DFT results

GW (G0W0 from PBE) run on ferroelectric sodium nitrite, -3.6% isotropic strain within the (100) plane finished: calculated band gap = 6.5 eV; vs experimental value: unstrained NaNO2 (Imm2): optical gap = 3.22 eV (77 K, optical absorption onset)
DFT-LDA run on ReSSe in P3m1 finished: density of states within about 0.4 eV of the Fermi level = 0.718 states/eV per atom
DFT (r2SCAN) run on Nb₃Te₄ in P6₃/m finished: lattice constant a = 10.80 Å, lattice constant c = 3.663 Å, density = 7.078 g/cm³, mean distance to the nearest neighbour = 2.804 Å; vs experimental value: a = 10.671, c = 3.647 Å (diffraction)
DFT (PBE) run on CoRhAl₂ in Imm2, keeping the CoNiAl₂ lattice (remark: doubtful) finished: density of states within about 0.4 eV of the Fermi level = 0.350 states/eV per atom
DFT (PBEsol) run on CrVCN in Pm, on the lattice of CrHfCN (remark: doubtful) finished: density of states within about 0.4 eV of the Fermi level = 0.734 states/eV per atom, spin polarisation near the Fermi level = 22.13 %, largest spin moment on one atom = 1.880 μB
PET-OMAD-S+D3(BJ) (machine-learned potential) run on vacancy-ordered double perovskite cesium hexachlorostannate, +1% isotropic strain within the (001) plane finished: energy relative to the unstrained cell = 0.435 meV/atom, mean in-plane stress, positive in tension = 0.241 GPa
DFT (PBEsol) run on NiCu₂Al in F4̄3m, at a pressure of 6 GPa finished: volume = 11 Å³ per atom
DFT (PBEsol) run on Mg₂CdZn₂O₅ in R3m, +3% strain along [0001], no Poisson relaxation finished: electron effective mass = 0.18 electron masses